Simulation summary

half-Heusler TaRuSb by DFT-PBEsol → G_H 75.54 GPa, Young's modulus E in the Hill approximation 200.7 GPa, elastic stiffness constant C11 293.1 GPa, elastic stiffness constant C12 145.3 GPa, elastic stiffness constant C44 76.66 GPa
VPd2 (space group Immm) by PET-OMAD-S (machine-learned potential) → G_H 88.70 GPa, Young's modulus E in the Hill approximation 233.6 GPa, ν_VRH 0.316, polycrystalline P-wave velocity 5.596 km s⁻¹, polycrystalline shear wave velocity 2.900 km s⁻¹, θ_D from the mean sound velocity 402.5 K
Ga3NAs2 (space group No. 119) by PET-OMAD-S (machine-learned potential) → G_H 46.00 GPa, Young's modulus E in the Hill approximation 117.7 GPa, elastic stiffness constant C11 165.0 GPa, elastic stiffness constant C12 41.80 GPa, elastic stiffness constant C13 66.59 GPa, elastic stiffness constant C33 121.3 GPa
4H-ZnS (space group No. 186) by DFT-PBEsol → G_H 34.43 GPa, Young's modulus E in the Hill approximation 90.18 GPa, elastic stiffness constant C11 128.4 GPa, elastic stiffness constant C12 60.31 GPa, elastic stiffness constant C13 47.25 GPa [measured: ZnS (cubic, F-43m): shear modulus = 33 GPa (polycrystal, 293 K, isotropic average from single-crystal data); ZnS (phase not stated): Young's modulus = 74.5 GPa (CVD)]
Ti2HfCN2 (space group No. 156) by PET-OMat-S (machine-learned potential) → G_H 162.9 GPa, Young's modulus E in the Hill approximation 402.3 GPa, elastic stiffness constant C11 465.2 GPa, elastic stiffness constant C12 142.5 GPa, elastic stiffness constant C13 151.2 GPa, elastic stiffness constant C33 452.1 GPa
WSTe (space group No. 216) by PET-OMAD-S (machine-learned potential) → G_H 23.96 GPa, Young's modulus E in the Hill approximation 64.24 GPa, elastic stiffness constant C11 91.80 GPa, elastic stiffness constant C12 54.71 GPa, elastic stiffness constant C44 28.44 GPa, ν_VRH 0.340
PbTe (space group No. 225), with the lattice vectors of BaTe by DFT-PBEsol → G_H 15.42 GPa, Young's modulus E in the Hill approximation 33.25 GPa, elastic stiffness constant C11 37.11 GPa, elastic stiffness constant C12 1.15 GPa, elastic stiffness constant C44 13.91 GPa [measured: unstrained PbTe (rock salt, Fm-3m): shear modulus = 21.1 GPa (ultrasonic sound velocity), Young's modulus = 54.1 GPa (ultrasonic sound velocity)]
zincblende ZnSe (space group No. 216), +1% axial strain in the [111] direction by DFT-PBEsol → G_H 28.70 GPa, Young's modulus E in the Hill approximation 74.96 GPa, ΔE vs. the undeformed cell 0.496 meV per atom, ν_VRH 0.306, polycrystalline P-wave velocity 4.382 km s⁻¹ [measured: unstrained ZnSe (F-43m): shear modulus = 28.9 GPa (polycrystal, ultrasonic pulse-echo overlap), Young's modulus = 70 GPa, Poisson's ratio = 0.28 (polycrystal, CVD), longitudinal speed of sound = 4.27 km/s (298 K)]
rock-salt BaSe (space group Fm-3m), -0.75% biaxial strain in the (001) plane by DFT-PBEsol → G_H 23.64 GPa, Young's modulus E in the Hill approximation 59.86 GPa, ΔE vs. the undeformed cell 1.556 meV per atom, mean biaxial stress (tension positive) -0.828 GPa, ν_VRH 0.266
BaSr3N2Br2 (space group No. 6) by DFT-PBEsol → G_H 26.02 GPa, Young's modulus E in the Hill approximation 66.10 GPa, highest Gamma-point phonon wavenumber of the calculated cell 389.1 cm^-1, formation energy referenced to the R-3m phases of Sr2NBr and Ba2NBr 9.401 meV per atom, ν_VRH 0.270, polycrystalline P-wave velocity 4.113 km s⁻¹
AlBN2 (space group No. 156), -1.2% biaxial strain parallel to (10-10) by DFT-PBEsol → G_H 140.7 GPa, Young's modulus E in the Hill approximation 358.8 GPa, ΔE vs. the undeformed cell 4.215 meV per atom, mean biaxial stress (tension positive) -6.756 GPa, ν_VRH 0.275
ScInAlN3 (space group No. 156), +3% axial strain in the [0001] direction by DFT-PBEsol → G_H 116.6 GPa, Young's modulus E in the Hill approximation 291.6 GPa, elastic stiffness constant C11 392.9 GPa, elastic stiffness constant C12 129.1 GPa, elastic stiffness constant C13 71.40 GPa